DFT results

* alpha-quartz silica, +3% uniaxial deformation along [1-100], cell otherwise fixed: rigid-ion Morse (force field) (remark: without LO-TO splitting) top zone-centre optical mode 1051 cm⁻¹; vs lab value: unstrained SiO2 (P3221): highest zone-centre phonon = 1157 cm⁻¹ (1.5 K, infrared reflectivity fit)
* CuCdF3 (P2/m): PET-MAD-S 1.6 (machine-learned potential) (remark: without LO-TO splitting) top zone-centre optical mode 551 cm⁻¹
* Y2Ca2CSb2 (P-6m2): PET-MAD-S 1.6 (machine-learned potential) (remark: without LO-TO splitting) top zone-centre optical mode 414 cm⁻¹
* P2TeSe (R-3m): optB88-vdW (remark: without LO-TO splitting) top zone-centre optical mode 250 cm⁻¹